Simulation summary

crystal & symmetry & case & method & remark & result & experiment \\
\hline
cubic Fe2MnNi & Fm-3m, cubic & - & WC & - & density of states within about 0.2 eV of the Fermi energy 1.383 states/eV per atom; average band velocity magnitude at E_F 1.537 10⁵ m/s; spin polarization ratio near the Fermi energy -11.13 %; maximum site-projected spin moment 2.647 Bohr magnetons & - \\
monoclinic ScGaCl6 & C2, monoclinic & - & r2SCAN+D3(BJ) & - & volume 24.4 Å^3/atom & - \\
Zr2PdAu3Al2 & P3m1 & - & SOGGA & - & volume 17.6 Å^3/atom & - \\
rhombohedral ordered RhSbSe0.25S0.75 & R3, rhombohedral & - & vdW-DF2 & - & computed direct band gap 1.232 eV & - \\
rhombohedral Ni2PdSn4 & R-3m, rhombohedral & - & optPBE-vdW & - & density of states within about 0.2 eV of the Fermi energy 0.400 states/eV per atom & - \\
monoclinic CuFe2Se4 & C2/m, monoclinic & - & LDA & doubtful: the result may owe much to the strain of another method's geometry & density of states within about 0.2 eV of the Fermi energy 1.038 states/eV per atom; spin polarization ratio near the Fermi energy -39.34 %; maximum site-projected spin moment 1.627 Bohr magnetons & - \\
tetragonal MgLa2NiIn & P4/mmm, tetragonal & +3% shear deformation between [110] and [001] & HSE06 & - & computed energy band gap 0.00 eV & - \\
BaMgF4 & Cmcm & +3% uniaxial strain along [010] & PBEsol & - & volume 14.5 Å^3/atom & unstrained BaMgF4 (Cmc21): volume = 14.44 Å³/atom (100 K, diffraction) \\